Q: What does the study of a defect (r²SCAN+rVV10, along one configuration coordinate) give for Mg on Sc's site in BiSc4IrSb4I30 [P1]?
A: The defect luminescence FWHM at 300 K is 0.28 eV and the defect electron-phonon coupling strength (Huang-Rhys S) is 13.2.

Q: What does DFT-r2SCAN give for InTaRh2 [I4/mmm, no. 139]?
A: The bulk modulus is 222 GPa.

Q: What does DFT-HSE06 give for Zn2NF [Pna21]?
A: The formation energy from the elements is -0.91 eV/atom.

Q: What does r²SCAN+rVV10 give for ThLa2 [R-3m, no. 166] (ISPIN = 1)?
A: The average volume per atom is 34.6 Å³ per atom.

Q: What does PBEsol against the same mixture relaxed again give for ZnMnN2 [P3m1] (compare: mixture)?
A: The PBEsol decomposition energy ΔE_decomp (compound minus competing-phase mixture) is 19 meV per atom.

Task: estimate the DFT-r2SCAN result for Ti2FeMnAcBa3O12 [I41/amd, no. 141].
Answer: formation energy from the elements -3.04 eV/atom

Task: estimate the r²SCAN+rVV10 result for Ti3K2Sb2Te2 [P-3m1, no. 164] (orbitals: K Sb Te Ti).
Answer: ionisation energy of a free-standing layer 2.80 eV, work function difference ΔΦ between the two faces of a free-standing layer 0.00 eV, calculated band gap increase from bulk to freestanding monolayer 0.00 eV, areal magnetization of an isolated monolayer 5.2 μB per nm² and exfoliation energy 33.2 meV Å⁻²

Q: What does DFT-HSE06 give for Sm2Nd4O9 [C2/m, no. 12] (remark: 4f levels left out)?
A: The calculated band gap is 5.10 eV.

Task: estimate the DFT-r2SCAN result for PtNiFe2 [I4/mmm, no. 139] (remark: the magnetic order is undecided).
Answer: magnetization M 1.76 Bohr magnetons per atom

Task: estimate the r²SCAN+D4 result for HfH2TeO6 [P1, no. 1].
Answer: bulk modulus 77 GPa

Task: estimate the optB86b-vdW result for orpiment (arsenious sulfide).
Answer: average volume per atom 22.9 Å³ per atom
In experiments on it, the volume is 23.14 Å³/atom (diffraction).

Q: What does DFT-r2SCAN give for lutetium scandium oxide [Pnma, no. 62]?
A: The bulk modulus is 182 GPa.

Task: estimate the DFT-r2SCAN result for the (001) surface of Ni3Sn [Pmmn] (no spin).
Answer: electron work function 4.70 eV

Task: estimate the PET-MAD corrected by r²SCAN, by classical dynamics result for Cu7S4 [P-43m] (element: Cu, temperature: 600, vacancies: 0).
Answer: log₁₀ D*_Cu (600 K, perfect crystal, value or upper limit) -5.28 log₁₀ of cm²/s and Arrhenius barrier E_act for Cu diffusion in the ideal crystal, by MD with a DFT-corrected force field 0.23 eV

Q: What does DFT-PBEsol give for Y13C62 [P-1, no. 2]?
A: The bulk modulus is 121 GPa.

Task: estimate the r²SCAN+rVV10 result for Ga2InSc7S12 [P-1, no. 2].
Answer: D_calc 3.33 g/cm^3, formation energy with respect to competing phases 62 meV per atom and cohesive energy of the solid 5.22 eV/atom

Task: estimate the DFT-r2SCAN result for Pd5Ni4Ti2Sc [P4/mmm, no. 123].
Answer: D_calc 9.23 g/cm^3, formation energy with respect to competing phases 86 meV per atom, cohesive energy of the solid 4.94 eV/atom and Fermi-level density of states 0.28 per eV per atom

Task: estimate the DFT-r2SCAN result for V2LiO4 spinel.
Answer: magnetization M 0.43 Bohr magnetons per atom

Q: What does r²SCAN+D4 give for the (0001) surface of BiSe [R3m]?
A: The surface energy σ is 0.15 J/m².

Q: What does DFT-r2SCAN give for MoZnN2 [P63/mmc, no. 194]?
A: The formation energy from the elements is -0.42 eV/atom.

Task: estimate the DFT-HSE06 result for HfCeO4 [Fd-3m, no. 227].
Answer: calculated band gap 3.23 eV

Task: estimate the DFT-r2SCAN result for IrBa6O8 [Fm-3m, no. 225].
Answer: largest site-resolved magnetic moment 0.51 μB, magnetisation μ0M 0.00 T and energy of the lowest non-ferromagnetic order relative to the ferromagnetic state -8 meV per magnetic atom

Task: estimate the HSE06+D3 result for Zn3Cs4As2S2 [Pccm, no. 49].
Answer: magnetization M 0.00 Bohr magnetons per atom

Task: estimate the DFT-PBEsol result for Ti4N5 [I4/m, no. 87].
Answer: average volume per atom 10.0 Å³ per atom